DFT results

crystal	space group	theory	V/N [Å³ per atom]	expt.
CeIr2	Fd-3m	revTPSS	17.8	-
L12 PtFe₃	-	HSE06+D3	13.0	volume = 12.97 Å³/atom (diffraction)
strontium peroxide (SrO₂)	No. 139	vdW-DF-cx	13.8	volume = 13.76 Å³/atom (diffraction)
CuLa₃GeSe₇	No. 173	r2SCANh	25.9	volume = 25.46 Å³/atom (diffraction)
Cu₃SbSe₃	No. 62	HSE06 hybrid DFT	21.2	volume = 20.70 Å³/atom (diffraction)
YAu2	I4/mmm	HSE06 hybrid DFT	20.9	-
Ag₅SbS₄	No. 36	rev-vdW-DF2	20.8	volume = 20.80 Å³/atom (diffraction)
La-Ir compound LaIr₃	No. 166	HSE06 hybrid DFT	18.3	-
B2 cesium auride	-	B3LYP	46.2	volume = 38.60 Å³/atom (293 K, diffraction)
beta-gallium(II) sulfide	-	r2SCAN-L	22.9	volume = 21.57 Å³/atom (diffraction)
BaIn2O4	P21/c	r2SCAN meta-GGA	14.8	volume = 14.68 Å³/atom (diffraction)
orthorhombic lead chloride	-	DFT-LDA	24.2	volume = 25.91 Å³/atom (diffraction)